Q: What does PET-MAD-S 1.6 (machine-learned potential) give for a sulfur-on-tellurium substitution (next to 4 Hg) in ZnHg₃Se₂Te₂ [Pm] (1 of 8 replaced)?
A: The ΔE_sub is -0.33 eV.

Task: estimate the hybrid DFT (HSE06) result for the (111) surface plane of RuRb₂I₆ [Fm3̄m] (19.1 Å slab) (remark: doubtful: it includes the strain energy of another functional's geometry).
Answer: γ_surf 0.02 J m-2

Q: What does DFT (r2SCAN) give for the (112̄0) surface plane of IrCuS₂ [R3̄m] (14.3 Å slab)?
A: The ionization potential is 5.34 eV.

Task: estimate the HSE12s result for a neutral Ga vacancy (4-fold site) in Ba2Sr3InGa5 [P-6m2] (33-atom cell).
Answer: electronic density of states near the Fermi level (within about 0.4 eV) 0.521 states/eV per atom

Q: What does DFT (r2SCAN) give for a neutral missing platinum atom (site 1 of 2) in Ni₁₂Pt₂Si₇ [P6̄] (supercell size: 42 atoms)?
A: The electronic density of states near the Fermi level (within about 0.4 eV) is 0.425 states/eV per atom.

Q: What does N12 give for the (010) surface of PdAu4Al [Amm2] (4.0 Å film)?
A: The calculated band gap is 0.00 eV.

Q: What does DFT (LDA) give for the (100) surface plane of LaSeCl [Pnma] (7.5 Å slab) (remark: doubtful: it includes the strain energy of another functional's geometry)?
A: The γ_surf is 0.89 J m-2.

Task: estimate the DFT-PBEsol result for a neutral copper-on-germanium antisite defect in Cu₅Ge [Cmmm] (germanium-rich, 36 atoms/cell).
Answer: E_f 0.14 eV

Q: What does hybrid DFT (HSE06) give for the (010) surface plane of AlGa₂P₂Sb [Cm] (4.0 Å slab)?
A: The average nearest-neighbour interatomic distance is 2.346 angstrom, the geometric slab thickness excluding atomic radii is 3.136 angstrom and the min. internuclear distance is 2.288 angstrom.

Measurements on ScGdGe (I4/mmm) find a saturation moment per atom of 2.467 μB (magnetization at 70 kOe).
Task: estimate the hybrid DFT (HSE06) result for ScGdGe [I4/mmm].
Answer: net magnetic moment μ 2.65 Bohr magnetons per atom

Q: What does GAM give for Nb₃AgO₈ [Cm]?
A: The calculated widest band gap in the vicinity of the Fermi level is 2.297 eV and the calculated HOMO-LUMO gap is 2.297 eV.

Task: estimate the DFT-PBEsol result for Hg substituting for Al (site 1 of 2) in Al4Zr2C5 [R-3m] (8.33% Hg).
Answer: electronic density of states near the Fermi level (within about 0.4 eV) 0.221 states/eV per atom

Q: What does r2SCAN+rVV10 give for a neutral missing nickel atom in Sn₂Ni [Fm3̄m] (nickel-rich, 24 atoms/cell)?
A: The E_f is 0.96 eV.

Task: estimate the DFT (r2SCAN) result for the (100) surface of YTi2Ga2 [I4/mmm] (8.0 Å film).
Answer: γ_surf 1.69 J m-2

Q: What does DFT-PBEsol give for S substituting for Cl in Cu2Te2O5Cl2 [P-4] (12.5% S) (remark: not the ground state)?
A: The net spin magnetisation per cell is 7 Bohr magnetons and the maximum atom-resolved spin moment is 0.580 Bohr magnetons.

Q: What does hybrid DFT (HSE06) give for a selenium-on-oxygen substitution in rutile SnO₂ (with 3.12% selenium)?
A: The lattice parameter a is 4.814 angstrom, the c-axis lattice parameter is 3.205 angstrom, the average nearest-neighbor distance at the 3-coordinate dopant site is 2.427 angstrom and the relative change in volume per atom is 2.986 %.

Task: estimate the DFT (r2SCAN) result for the (101̄1) surface plane of trigonal ZrLi₂F₆ (9.5 Å slab).
Answer: γ_surf 0.47 J m-2

Q: What does DFT (r2SCAN) give for a chromium-on-aluminum substitution (4-fold site) in mullite-type Al₄Bi₂O₉ (1 of 8 replaced)?
A: The net spin magnetisation per cell is 3 Bohr magnetons and the maximum atom-resolved spin moment is 2.380 Bohr magnetons.

Q: What does hybrid DFT (HSE06) give for a nitrogen-on-oxygen substitution (site 1 of 2) in YLa₃O₆ [R3̄] (1 of 24 replaced)?
A: The ΔE_sub is 5.70 eV.

Q: What does MS1 give for a neutral Te vacancy (site 3 of 6) in Mg2HgZn3Te6 [P3m1] (36-atom cell, from the pure elements) (remark: doubtful: it includes the strain energy of another functional's geometry)?
A: The E_f is 1.36 eV.

Q: What does hybrid DFT (HSE06) give for Al₆ZrHf₃Sc₂ [Imm2] (remark: doubtful: it includes the strain energy of another functional's geometry)?
A: The formation energy referenced to the Imma phases of ScZr₂Al₃ and ScHf₂Al₃ is 2.498 meV per atom.

Task: estimate the HISS result for MgCdHgS3 [Cm].
Answer: calculated widest band gap in the vicinity of the Fermi level 2.445 eV and calculated HOMO-LUMO gap 2.445 eV

Task: estimate the hybrid DFT (HSE06) result for Ru₂CaBa₃O₉ [P3̄m1].
Answer: net spin magnetisation per cell 12 Bohr magnetons and maximum atom-resolved spin moment 1.759 Bohr magnetons

Task: estimate the DFT (r2SCAN) result for a neutral missing copper atom (site 1 of 2) in AlCu₃Te₄ [I4̄2m] (supercell size: 32 atoms).
Answer: electronic density of states near the Fermi level (within about 0.4 eV) 0.600 states/eV per atom

Task: estimate the DFT (r2SCAN) result for a neutral missing rhodium atom in RhLa₄ [I4₁/amd] (supercell size: 30 atoms).
Answer: electronic density of states near the Fermi level (within about 0.4 eV) 1.260 states/eV per atom

Q: What does HSE12s give for a gold-on-copper substitution (site 2 of 2) in Cu₃Pt [I4/mmm] (1 of 24 replaced)?
A: The electronic density of states near the Fermi level (within about 0.4 eV) is 0.230 states/eV per atom.

Q: What does DFT-PBEsol give for the (112̄0) surface plane of VMnKF₆ [P312] (5.5 Å slab)?
A: The net magnetic moment μ is 0.78 Bohr magnetons per atom.

Task: estimate the HISS result for the (112̄0) surface plane of La₅NS₄ [R3̄m] (7.9 Å slab).
Answer: calculated band gap 0.00 eV

Task: estimate the hybrid DFT (HSE06) result for the (110) surface plane of CoFe₃Mn [Imm2] (4.0 Å slab) (remark: doubtful: it includes the strain energy of another functional's geometry).
Answer: γ_surf 1.67 J m-2

Task: estimate the DFT (r2SCAN) result for the (101) surface plane of CoMo₂Ti₃ [P4/mmm] (11.6 Å slab).
Answer: net magnetic moment μ 0.12 Bohr magnetons per atom

Q: What does rev-vdW-DF2+U give for Ga₂Tb [P6/mmm]?
A: The net magnetic moment μ is 2.07 Bohr magnetons per atom.

Q: What does HISS give for the (100) surface plane of BiTi₂ [I4/mmm] (10.2 Å slab) (remark: doubtful: it includes the strain energy of another functional's geometry)?
A: The γ_surf is 1.46 J m-2.